First-principles data

formula, space group, theory, remark, result
ZnSiF6 (zinc fluorosilicate), "R-3, No. 148", "a hybrid's calculation of manganese's light (HSE06 ΔSCF on r2SCAN+U's structure, scaled to measurement)", -, Mn²⁺ emission energy 2.323 eV
Mn2RhTe6, "C2/m, No. 12", r2SCAN+rVV10, -, formation energy from the elements -0.41 eV per atom
(310) β-Mn-type Ag2Pd3S surface, -, r2SCAN, -, work function φ 4.79 eV
PbSi7, "P-43m, No. 215", PBEsol, -, cell volume per atom 21.9 Å^3/atom
Ce4Ni3Ga, Pmm2, r2SCAN, the magnetic order is undecided, magnetic moment per atom 0.54 μB per atom
ErHg2Sn, "P4/mmm, No. 123", r2SCAN+rVV10, -, cell volume per atom 23.1 Å^3/atom
Pb4SnTe5, "I4/mmm, No. 139", r2SCAN+rVV10, -, magnetic moment per atom 0.00 μB per atom
(0001) NbSeTe surface, "P3m1, No. 156", r2SCAN+D4, -, specific surface energy 0.17 J/m²